When ordered Hg0.5Zn0.5S (#156) (-0.8% axial strain in the [0001] direction) is calculated with DFT-PBEsol, the theoretical lowest direct bandgap is 0.296 eV. When BaLaBiCl8 (C2) (-1% uniaxial strain along [010]) is calculated with HSE06@PBE, the theoretical lowest direct bandgap is 4.505 eV. We ran DFT-PBE on alpha-Li3N ((0001)-plane biaxial strain: +1%, cell clamped out of plane) and found that its theoretical lowest direct bandgap is 1.297 eV. When Rb2ScAgBr6 (#225) (biaxially strained by +1.5% in the (111) plane) is calculated with DFT-HSE06, the theoretical lowest direct bandgap is 4.313 eV. When a sheet of WSeTe (+0.5% biaxial strain in its plane) is calculated with DFT-HSE06, the theoretical lowest direct bandgap is 1.913 eV. We ran DFT-r2SCAN on ScGaAl2O6 (P-3m1) (on the lattice of ScInAl2O6) and found that its theoretical lowest direct bandgap is 3.512 eV. When MoW3S8 (Imm2) (-1% biaxial strain in the (010) plane) is calculated with DFT (LDA), the theoretical lowest direct bandgap is 1.471 eV. Measurements on Mo0.25W0.75S2 (alloy, P63/mmc) find an optical gap of 1.9 eV (1 layer, reflectance contrast at room temperature). When chalcopyrite CuAlSe2 (biaxially strained by +3% in the (001) plane) is calculated with DFT-HSE06, the theoretical lowest direct bandgap is 2.128 eV. In the lab, unstrained CuAlSe2 (I-42d) shows a band gap of 2.67 eV (direct). When YAl2N3 (P-3m1) (on the lattice of YSc2N3) is calculated with DFT-HSE06, the theoretical lowest direct bandgap is 2.589 eV. We ran HSE06@PBE on LaYSe3 (#156) and found that its theoretical lowest direct bandgap is 2.563 eV. We ran DFT-PBE on InGa3O6 (R3) (-1.2% uniaxial strain along [0001]) and found that its theoretical lowest direct bandgap is 2.080 eV. Experimentally, In0.5Ga1.5O3 (alloy, monoclinic beta-Ga2O3 type (dominant), C2/m) has a band gap of 4.55 eV (film). We ran GLLB-SC on Mg2ZnO3 (P-3m1) (-1% uniaxial strain along [0001]) and found that its theoretical lowest direct bandgap is 5.780 eV. When moissanite-6H (SiC) is calculated with GFN1-xTB (tight binding), the theoretical lowest direct bandgap is 2.961 eV. Experimentally, SiC (3C, F-43m) has a smallest direct gap of 5.8 eV (X5v-X1c critical point transition, assigned with band calculation, reflectivity). When orthorhombic ZnSb (#61) is calculated with DFT (LDA) (remark: doubtful: the gap is so narrow that the bands may be crossed or inverted), the theoretical lowest direct bandgap is 0.535 eV. We ran GW (G₀W₀@PBEsol) on WMoSSe3 (#8) (strained +1.8% in shear between [010] and [100]) (remark: doubtful: the k-points may have missed a band edge, or a crossing of bands) and found that its theoretical lowest direct bandgap is 1.637 eV. We ran WC on Sc2LaAlO6 (#146) (at the lattice parameters of Sc2InAlO6) and found that its theoretical lowest direct bandgap is 4.406 eV. When Cd3Zn3STe5 (#8) ((001)-plane biaxial strain: -1.5%, cell clamped out of plane) is calculated with GLLB-SC, the theoretical lowest direct bandgap is 1.387 eV. We ran DFT-r2SCAN on Cu2InGaS4 (#82) ((001)-plane biaxial strain: -1.5%, cell clamped out of plane) and found that its theoretical lowest direct bandgap is 0.766 eV. We ran DFT-PBEsol on PbTiO3 (#221) (at the lattice parameters of PbZrO3) and found that its theoretical lowest direct bandgap is 1.697 eV. We ran DFT-HSE06 on β-Li3PO4 (#31) (at 3 GPa) and found that its theoretical lowest direct bandgap is 8.320 eV. Experiment gives Li3PO4 (γ, Pnma) at ambient pressure a band gap of 8.0 eV (single crystal). When Ca2ZrTiO6 (#123) (at the lattice parameters of Pb2ZrTiO6) is calculated with DFT-PBEsol, the theoretical lowest direct bandgap is 2.414 eV. We ran GW (G₀W₀@PBE) on α-LiAlO2 (#166) (+0.5% axial strain in the [0001] direction) and found that its theoretical lowest direct bandgap is 9.311 eV. We ran DFT-HSE06 on ZrGeO4 (#119) and found that its theoretical lowest direct bandgap is 4.800 eV. When ordered CuCl0.25I0.75 (#8) (strained +1.8% in shear between [001] and [010]) is calculated with DFT-PBE, the theoretical lowest direct bandgap is 0.662 eV.